cubic ZrOS
functional: LDA
volume: 15 Å³/atom
experimental value: volume 15.40 Å³/atom (diffraction)

TaP [I4₁md], at 4 GPa
functional: PBEsol
shear modulus (Hill average): 125.8 GPa
Young's modulus (Hill average): 320.4 GPa
elastic constant C11: 392.1 GPa
elastic constant C12: 200.5 GPa
elastic constant C13: 161.1 GPa
elastic constant C33: 318.2 GPa